- SiSn (001) surface (space group Fmmm, No. 69), H-terminated 11.0 Å slab: DFT-HSE06 calculated bandgap 0.50 eV
- Ni3Cu (space group P4/mmm), (110) surface, 7.0 Å film: r2SCAN+rVV10 calculated bandgap 0.00 eV
- Y5AuCu4 (110) surface (space group P4/mmm, No. 123), slab thickness = 9.8 Å: HSEsol calculated bandgap 0.00 eV
- Sn3Sb2As (space group I4/mmm, No. 139): DFT-HSE06 calculated bandgap 0.00 eV
- Hf5Te4 (space group I4/m, No. 87): N12 calculated bandgap 0.00 eV
- CdHg4S2Se3 (space group I-4m2, No. 119): TASK calculated bandgap 0.22 eV
- SrCu2In5 (space group C2/m), (001) surface, 12.1 Å film: DFT-r2SCAN calculated bandgap 0.00 eV
- Hf2Co2Au (100) surface (space group P4/mbm, No. 127), slab thickness = 10.4 Å: HLE17 calculated bandgap 0.00 eV
- In2PAs (110) surface (space group P4/mmm, No. 123), slab thickness = 5.6 Å: DFT-PBEsol calculated bandgap 0.00 eV
- YScCuS2Te2O14 (space group P1): B3LYP calculated bandgap 3.93 eV
- YGaF6 (space group Fm-3m), (001) surface, 12.2 Å film: HISS calculated bandgap 8.45 eV
- Hf2Se, film with its surfaces parallel to the (0001) planes, film thickness ~12 Å: DFT-HSE06 calculated bandgap 0.00 eV
- HfPt2S2Se4 (space group C2/m, No. 12): HSE06+D3 calculated bandgap 1.38 eV
- Sc4ZrCu5 (space group P4/mmm, No. 123): HISS calculated bandgap 0.00 eV
- IrRhZnSn, (110) film, about 9 Å thick: DFT-HSE06 calculated bandgap 0.00 eV
- VNi5 (100) surface (space group Cmmm, No. 65), slab thickness = 7.0 Å: DFT-HSE06 calculated bandgap 0.00 eV
- CoNi2Al2, film with its surfaces parallel to the (001) planes, ≈7-Å-thick layer with the outermost Ni substituted by Cu, indices in the ordered crystal's lattice basis: HSE12s calculated bandgap 0.00 eV
- tolovkite (IrSbS), (001)-oriented surface, slab thickness = 9.0 Å: HISS calculated bandgap 1.04 eV
- PdGeS3 (space group Cmc21, No. 36), 2D form, 1L: HSE12 calculated bandgap 2.27 eV
- LaYAgZn (110) surface (space group F-43m, No. 216), slab thickness = 7.7 Å: DFT (LDA) calculated bandgap 0.00 eV
- RbK2H2F (110) surface (space group I4/mmm, No. 139), slab thickness = 11.2 Å: DFT-r2SCAN calculated bandgap 3.44 eV
- TiMn2Sb (space group Fm-3m), (110) surface, 6.4 Å film: DFT-r2SCAN (remark: doubtful) calculated bandgap 0.00 eV
- Cs5CuBi2 (10-10) surface (space group R-3m, No. 166), slab thickness = 5.6 Å: HSEsol (remark: doubtful: the gap is so narrow that the bands may be crossed or inverted) calculated bandgap 0.09 eV
- Yb3Ag2HgGe3 (space group Amm2): DFT (LDA) (remark: 4f levels left out) calculated bandgap 0.00 eV
- Ca2Zn3In (space group Cm, No. 8): DFT-r2SCAN calculated bandgap 0.00 eV
- BaAgSb, film with its surfaces parallel to the (100) planes, ≈7-Å-thick layer with the outermost Ag substituted by Au, indices in the ordered crystal's lattice basis: HISS calculated bandgap 0.00 eV
- ZnSnSb2 (space group I-42d): DFT-HSE06 calculated bandgap 0.50 eV; vs observed: band gap 0.4 eV
- InSb2Se (010) surface (space group P-1, No. 2), slab thickness = 7.0 Å: DFT-r2SCAN calculated bandgap 1.16 eV
- Cd2SnS2Se (11-20) surface (space group P3m1, No. 156), slab thickness = 7.9 Å: r2SCAN+D3(BJ) calculated bandgap 0.76 eV
- SrCa3Zn2 (101) surface (space group P4/mmm, No. 123), slab thickness = 14.3 Å: DFT-r2SCAN calculated bandgap 0.00 eV
- YPdAs (space group Pnma, No. 62): r2SCAN+D3(BJ)-ATM calculated bandgap 0.00 eV
- Ni3Pd3AgBi (space group Amm2, No. 38): WC calculated bandgap 0.00 eV